{"compound": "Pt₃S₄", "space_group": "R3̄m, #166", "system": "at 1 GPa", "method": "PBEsol", "V/N [Å^3/atom]": 17.0}
{"compound": "Zr4N2O5", "space_group": "I4cm", "method": "MACE-MPA-0+D3(BJ) (machine-learned potential)", "V/N [Å^3/atom]": 12.1}
{"compound": "W3TaSe8", "space_group": "P-6m2", "method": "SG4", "remark": "doubtful: it includes the strain energy of another functional's geometry", "enthalpy of formation [eV atom⁻¹]": -0.65}
{"compound": "Rh₃MnAs₄", "space_group": "Pm, #6", "method": "AM05", "enthalpy of formation [eV atom⁻¹]": -0.39}
{"compound": "HfZrIn₆", "space_group": "I4mm, #107", "method": "PET-MAD-S 1.6 (machine-learned potential)", "total-energy difference E − E(ordered P4/nmm) [meV atom⁻¹]": -0.149}
{"compound": "Sn₄SSe₆Te", "space_group": "P3m1, #156", "method": "rVV10", "V/N [Å^3/atom]": 27.3}
{"compound": "In₂Ga₅P₇", "space_group": "R3m, #160", "system": "+3% uniaxial strain along [0001]", "method": "HSE06", "calculated band gap E_g [eV]": 1.55}
{"compound": "YNbO₄", "space_group": "P4̄m2, #115", "method": "r2SCAN", "V/N [Å^3/atom]": 11.5, "observed": "YNbO4 (C2/c): volume = 12.22 Å³/atom (diffraction)"}
{"compound": "PbCd₂Se₃", "space_group": "C2/c, #15", "method": "r2SCAN", "cell length a [Å]": 7.154, "b-axis length [Å]": 12.47, "unit-cell edge length c [Å]": 7.132, "crystal density [g cm⁻³]": 7.378, "average nearest-neighbor distance ⟨d_NN⟩ [Å]": 2.835, "lattice angle β of the conventional cell [degrees]": 108.9}
{"compound": "Sr₂Ga₂Bi", "space_group": "Cmmm, #65", "method": "r2SCAN", "cell length a [Å]": 4.311, "b-axis length [Å]": 14.92, "unit-cell edge length c [Å]": 4.579, "crystal density [g cm⁻³]": 5.907, "average nearest-neighbor distance ⟨d_NN⟩ [Å]": 2.967, "minimum first-shell distance around Bi [Å]": 3.129}
{"compound": "RhIn₃", "space_group": "Pnma, #62", "system": "at 4 GPa", "method": "PET-MAD-S 1.6 (machine-learned potential)", "V/N [Å^3/atom]": 19.8}
{"compound": "AlYAg₂", "space_group": "Fm3̄m, #225", "method": "OFR2", "enthalpy of formation [eV atom⁻¹]": -0.34}
{"compound": "MnFe₃Co₂", "space_group": "Pm, #6", "method": "PBEsol+DMFT", "largest long-lived d-shell local moment in the paramagnetic state [μ_B]": 2.304, "largest equal-time local magnetic moment of any d shell [μ_B]": 2.887}
{"compound": "HfRh", "space_group": "P4/mmm, #123", "method": "LDA", "DOS within ~0.2 eV of E_F [states/eV per atom]": 0.939, "mean Fermi speed [10⁵ m/s]": 5.132}
{"compound": "Cd₂Zn₃S₃Se₂", "space_group": "R3m, #160", "system": "+2.4% uniaxial strain along [0001]", "method": "Stillinger-Weber (force field)", "elastic strain energy [meV atom⁻¹]": 4.649, "σ_uniaxial (tensile > 0) [GPa]": 2.685}
{"compound": "Ti₆In₂N", "space_group": "P3̄m1, #164", "method": "HSE06", "V/N [Å^3/atom]": 16.1}
{"compound": "AgAuCu3In", "space_group": "P-3m1", "system": "P-3m1 order with 0% unlike pairs", "method": "PBEsol", "enthalpy of formation [eV atom⁻¹]": 0.01}
{"compound": "body-centered tetragonal NbO₂", "space_group": "I4₁/a, #88", "method": "WC", "hole conductivity effective mass (directional harmonic mean) [mₑ]": 2.537}
{"compound": "UNi₄In", "space_group": "F4̄3m, #216", "system": "+0.5% uniaxial strain along [110]", "method": "PBEsol", "crystal density [g cm⁻³]": 11.75, "average nearest-neighbor distance ⟨d_NN⟩ [Å]": 2.575, "minimum first-shell distance around U [Å]": 2.860, "maximum distance from U to its first-shell neighbors [Å]": 3.000, "mean ε_trans [%]": -0.167}
{"compound": "Co₂CrGaO₆", "space_group": "R3, #146", "system": "+1.6% biaxial strain in the (0001) plane", "method": "HSE06", "magnetization M [μ_B/atom]": 0.30}
{"compound": "Nb₃B₄", "space_group": "Immm, #71", "system": "+4.5% shear strain between [010] and [100]", "method": "LAK", "DOS within ~0.2 eV of E_F [states/eV per atom]": 0.274}
{"compound": "NbGe₂", "space_group": "I4/mmm, #139", "system": "+0.75% biaxial strain in the (001) plane", "method": "r2SCAN+D3(BJ)-ATM+SOC", "V/N [Å^3/atom]": 16.3}
{"compound": "HfTiRh₆In₄", "space_group": "Amm2, #38", "system": "-1% biaxial strain in the (001) plane", "method": "PBEsol", "V/N [Å^3/atom]": 15.9}
{"compound": "SnHgS₂", "space_group": "P3̄m1, #164", "method": "PBEsol", "remark": "doubtful: the gap is so narrow that the bands may be crossed or inverted", "calculated band gap E_g [eV]": 0.12}